First-principles data

At the GGA-PBE level, a (110) thin film of InAs (thickness ≈ 9 Å) shows an electron affinity (EA) of 4.0 eV.
According to GGA-PBE, ordered Ta0.5Nb0.5W6 (Cmmm) has an average bond length from Nb to its 8 closest atoms of 2.801 Å.
According to MACE-MPA-0 (machine-learned potential), the NiPb3P4 (100) surface (I-42m) (14.8 Å thick layer) has a surface energy of 0.1 J m⁻².
According to LDA, TaNbC2 (R-3m) has an a-axis length of 3.131 Å and a lattice parameter c of 15.34 Å.
According to GGA-PBE, the (110) surface of Hf5CN4 (I4/m) (20.4 Å film) has an average nearest-neighbor distance of 2.220 Å, a film thickness (nucleus to nucleus) of 19.33 Å and a minimum interatomic distance of 2.068 Å.
At the GGA-PBE level, ZrSnO4 (I4_1/amd) shows a static k value of 32.
At the LDA level, a neutral bismuth-on-germanium antisite defect in GeBiSbS4 (R3m) (28-atom supercell) shows a calculated occupied-unoccupied gap of 0.000 eV.
At the LDA level, CuTi2S4 (I4_1/amd) (remark: doubtful) shows an electronic DOS in a window of about ±0.4 eV centered on the Fermi energy of 0.476 states/eV per atom.
At the GGA-PBEsol level, the Zn2SO (110) surface (P4/mmm) (4.7 Å thick layer) shows an electron affinity (EA) of 4.5 eV.
According to r²SCAN, WTiO4 (I-4m2) has an electronic DOS in a window of about ±0.2 eV centered on the Fermi energy of 0.278 states/eV per atom.
At the rev-vdW-DF2 level, V substituting for Mo in W3MoS8 (P-6m2) (1 in 4) (remark: doubtful: it includes the strain energy of another functional's geometry) shows a substitution energy of -0.1 eV.
Experiment gives Nb2O5 (C2/c) a volume of 11.91 Å³/atom (diffraction). At the GGA-PBE level, Nb2O5 (C2/m) (remark: doubtful) shows a V/N of 18 A^3/atom.
According to GGA-PBE, antimony at the germanium position (2-fold site) in ordered GeS0.5Te0.5 (Pm) ((001) biaxial strain ε_∥ = +0.8% (ordered-cell indexing), 1 of 16 sublattice sites) has a calculated occupied-unoccupied gap of 0.000 eV.
At the GGA-PBE level, the NaYS2 (11-20) surface (R-3m) (5.9 Å thick layer) (remark: doubtful: it includes the strain energy of another functional's geometry) shows a surface energy of 0.9 J m⁻².
At the GGA-PBE level, the VMnN (110) surface (I4_1md) (7.0 Å thick layer) (remark: doubtful) shows a largest atomic spin magnetic moment of 2.166 μ_B.
According to GGA-PBEsol, In3Ga2P4As (Imm2) has a formation energy of -0.2 eV/atom.
At the vdW-DF-C09 level, Fe2Co2Ni (C2/m) shows a calculated band gap of 0.0 eV.
According to GGA-PBE, a neutral sulfur vacancy in shandite Co3Sn2S2 (28-atom supercell) has a mean outward displacement of first-shell atoms from the defect site of -0.027 Å and a max. displacement of host atoms of 0.151 Å.
According to AM05, In4GaPAs4 (I-4m2) has a formation energy of -0.2 eV/atom.
According to PW91, gallium at the carbon position in minrecordite CaZnC2O6 (1/8 substitution) has a calculated largest energy gap near the Fermi level of 3.703 eV and a calculated occupied-unoccupied gap of 0.000 eV.
According to PET-OMat-S (machine-learned potential), Al2PAs (P3m1) has a V/N of 22 A^3/atom.
According to GGA-PBEsol, aluminum at the gallium position in zinc-blende GaN (1/16 substitution) has an a-axis length of 4.489 Å, a mean dopant–neighbour distance over the 4 closest atoms of 1.897 Å and a relative change in mean atomic volume of -0.494 %.
According to GGA-PBEsol, a neutral zinc vacancy in Ag6ZnIn (P4/mmm) (vs. pure elements, 32 atoms/cell) (remark: doubtful: it includes the strain energy of another functional's geometry) has a formation energy of 1.4 eV.
According to r²SCAN, the Nb3VN4 (11-20) surface (P-6m2) (4.4 Å thick layer) (remark: doubtful: it includes the strain energy of another functional's geometry) has a surface energy of 2.7 J m⁻².